tantalum molybdenum nitride (TaMo₃N₄) in P2/m, ε_[001] = +2.25%, uniaxial | PET-OMAD-S (machine-learned potential) | cell volume per atom 10.1 Å³ per atom
intermetallic Ti₄Mo₂AlSn in R3̄m | SevenNet-l3i5 (machine-learned potential) | cell volume per atom 16.3 Å³ per atom
BaSrGe2O6 in P4/mmm | PBE+D3(BJ) | cell volume per atom 12.1 Å³ per atom
ordered In₀.₇₅Ga₀.₂₅Se in Cm, ε_[010] = +3.6%, uniaxial | PET-OMat-S+D3(BJ) (machine-learned potential) | cell volume per atom 28.5 Å³ per atom
niobium iron cobalt silicide (NbFeCoSi) in F4̄3m | CHGNet 0.3.0 (machine-learned potential) | cell volume per atom 12.6 Å³ per atom
GeSi₅ in Cm | GGA-PBEsol | cell volume per atom 21.9 Å³ per atom
MgO2 in I41/amd | MACE-MPA-0 (machine-learned potential) | cell volume per atom 13.9 Å³ per atom
lanthanum yttrium titanium oxide (LaYTi₂O₆) in P3̄m1 | LDA | cell volume per atom 12.9 Å³ per atom
titanium vanadium niobium oxide (TiV₂NbO₈) in Cmmm | MACE-MPA-0 (machine-learned potential) | cell volume per atom 11.1 Å³ per atom
hexagonal indium(III) nitride | LDA | cell volume per atom 15.0 Å³ per atom; vs observed: volume = 15.39 Å³/atom (diffraction)
NdS in Fm-3m, +2.4% uniaxial strain along [001] | PBEsol+U (remark: doubtful: the cell isn't fully relaxed) | cell volume per atom 23.2 Å³ per atom; vs observed: unstrained NdS (Fm-3m): volume = 22.92 Å³/atom (diffraction)
neodymium zinc oxide (Nd₂ZnO₄) in I4/mmm | SevenNet-0 (machine-learned potential) | cell volume per atom 13.6 Å³ per atom
In₃P₂As in P3m1 | LDA | cell volume per atom 25.8 Å³ per atom
LiBiHf2O6 in R3 | GGA-PBEsol | cell volume per atom 12.8 Å³ per atom
hafnium niobium nitride (Hf₅Nb₂N₇) in C2/m | PET-OMAD-S (machine-learned potential) | cell volume per atom 11.2 Å³ per atom
indium gallium aluminum antimonide (In₂GaAlSb₄) in P1 | PET-OMat-S (machine-learned potential) | cell volume per atom 33.2 Å³ per atom
β-quartz silicon dioxide | GGA-PBEsol | cell volume per atom 13.7 Å³ per atom; vs observed: volume = 13.23 Å³/atom (diffraction)
cubic gallium(III) nitride, P = 6 GPa | Tersoff (force field) | cell volume per atom 11.1 Å³ per atom; vs observed: GaN (P63mc) at ambient pressure: volume = 11.52 Å³/atom (diffraction)
elpasolite cesium lithium yttrium chloride in Fm3̄m | GGA-PBE | cell volume per atom 30.2 Å³ per atom; vs observed: volume = 28.82 Å³/atom (diffraction)
Nb4AsP3 in C2, +1% biaxial strain in the (001) plane | PET-OMAD-S (machine-learned potential) | cell volume per atom 16.2 Å³ per atom
Al₄NPSb₂ in R3m, P = 1 GPa | GGA-PBEsol | cell volume per atom 21.4 Å³ per atom
magnetite (Fe3O4) in Fd-3m | GGA-PBE | cell volume per atom 10.6 Å³ per atom; vs observed: volume = 10.58 Å³/atom (diffraction)
lead mercury tin sulfide (Pb₃HgSnS₅) in I4mm | vdW-DF-cx | cell volume per atom 25.1 Å³ per atom
ordered Cd₀.₅Hg₀.₅S in Cm | GGA-PBEsol | cell volume per atom 25.0 Å³ per atom
intermetallic Ru₃Pt in P6̄m2 | GGA-PBEsol | cell volume per atom 13.7 Å³ per atom
HfSn3O6 in P4/mmm | GGA-PBEsol | cell volume per atom 13.6 Å³ per atom
barium tin hafnium oxide (BaSnHf₂O₆) in Amm2, ε_[100] = +1%, uniaxial | GGA-PBE | cell volume per atom 14.9 Å³ per atom
Hg₆S₅Te in P3m1 | Stillinger-Weber (force field) | cell volume per atom 26.3 Å³ per atom
GaAlNP in P3m1 | LDA | cell volume per atom 14.8 Å³ per atom
germanium(IV) sulfide in Pa3̄ | LDA | cell volume per atom 17.2 Å³ per atom; vs observed: GeS2 (I-42d): volume = 22.88 Å³/atom (diffraction)
caesium cadmium bromide in P6₃/mmc, ε_[112̄0] = -1%, uniaxial | GGA-PBE | cell volume per atom 37.1 Å³ per atom; vs observed: unstrained CsCdBr3 (P63mc): volume = 34.87 Å³/atom (293 K, diffraction)
silver gold selenide (AgAuSe) in Fddd | PBE+D3(BJ) | cell volume per atom 22.4 Å³ per atom